LDA run on D022 ZrAl₃ finished: DOS within ~0.2 eV of E_F = 0.342 states/eV per atom, average electron speed at the Fermi level = 5.893 10⁵ m/s
PET-OMat-S (machine-learned potential) run on Ag₆Sn [No. 166] (remark: without LO-TO splitting) finished: ω_max(Γ) = 133 cm^-1
MACE-MPA-0 (machine-learned potential) run on Pt₂Ag₅Au₅ [No. 47], -2% uniaxial strain parallel to [010] finished: average volume per atom = 17.4 Å3/atom
MACE-MPA-0 (machine-learned potential) run on VRhCoIr [No. 47] (remark: without LO-TO splitting) finished: ω_max(Γ) = 224 cm^-1
DD-r²SCANH run on C₅H₈O₃S₂ [No. 14] finished: calculated band gap = 6.09 eV
MS-PBEl run on SnHg₃Se₄ [No. 121], -1% uniaxial strain parallel to [100] finished: calculated band gap = 0.26 eV
MACE-MPA-0 (machine-learned potential) run on IrAuS4 [P2/m], +0.75% biaxial strain in the (001) plane finished: strain-induced change in total energy = 1.093 meV/atom, half-trace of the in-plane stress tensor (compression negative) = 1.199 GPa
GGA-PBEsol run on Cu2CdSiSe2Te2 [C2], -1% uniaxial strain along [001] finished: harmonic mean of the directional hole effective masses = 0.136 mₑ, strain-induced change in total energy = 0.338 meV/atom, uniaxial stress (tension positive) = -0.414 GPa
LDA run on LiCaBN2 [I-4m2] finished: G_H = 9.71 GPa, modulus of elasticity (Hill average) = 27.84 GPa, C11 = 79.38 GPa, C12 = 75.89 GPa, C13 = 55.45 GPa
MACE-MPA-0 (machine-learned potential) run on Co4Ga3Ge [R3] finished: average volume per atom = 12.5 Å3/atom
GGA-PBEsol run on MgSiO3 [P21/c], +1% biaxial strain in the (100) plane finished: average volume per atom = 10.7 Å3/atom [measured: unstrained MgSiO3 (Pbca): volume = 10.39 Å³/atom (diffraction)]
PET-OMAD-S (machine-learned potential) run on SnGeSe₂ [No. 123] finished: ΔH_f = -0.31 eV atom⁻¹
GW (G0W0@PBE) run on C4H5N3O5 [P-1] finished: calculated band gap = 4.97 eV
HSE06+BSE run on Sr2ScNbO6 [I4/m] finished: ground-state direct-exciton binding energy = 0.610 eV, 589 nm refractive index with excitonic contributions included = 2.259
PET-OMAD-S+D3(BJ) (machine-learned potential) run on KCdCl2Br [P4/mmm] finished: ΔH_f = -1.47 eV atom⁻¹
HSE06 run on Re₅Fe₃ [No. 65], using the Mn₅Fe₃ cell parameters finished: calculated band gap = 0.00 eV
GGA-PBEsol run on Mg₂SSe [No. 69] finished: energy relative to the Pmmn ordering = 0.150 meV/atom
r²SCAN run on CdSn3TeSe3 [Amm2] finished: ΔH_f = -0.41 eV atom⁻¹
WC run on CuCNS [P63mc], -2.4% uniaxial strain along [1-100] (remark: doubtful) finished: uniaxial stress (tension positive) = -1.067 GPa
HSE06+D3(BJ) run on C3S8 [P-1], at 4.5 GPa finished: calculated minimum direct band gap = 2.245 eV
BEEF-vdW run on Mo₂Ag₂NiAl₃ [No. 99] finished: DOS within ~0.2 eV of E_F = 0.675 states/eV per atom, spin polarization ratio near the Fermi energy = -16.71 %, largest local magnetic moment (spin contribution) = 0.810 μ_B
GGA-PBEsol run on CoNiGe₂Si₂ [No. 160], +1% (0001) biaxial strain finished: calculated band gap = 0.00 eV
PBEsol+DMFT run on TiFe₆Ge₄Si₂ [No. 191], -1.5% uniaxial strain parallel to [11̄00] finished: maximum dynamically screened moment of a d shell in the paramagnetic state = 0.970 μ_B, largest instantaneous d-electron local moment = 1.887 μ_B, quasiparticle mass enhancement factor m*/m_b = 2.199
SevenNet-0 (machine-learned potential) run on TiPtAu₇ [No. 44] (remark: doubtful: it relaxed to a cell whose proportions differ from the given one's by over 8%) finished: bulk modulus B = 144 GPa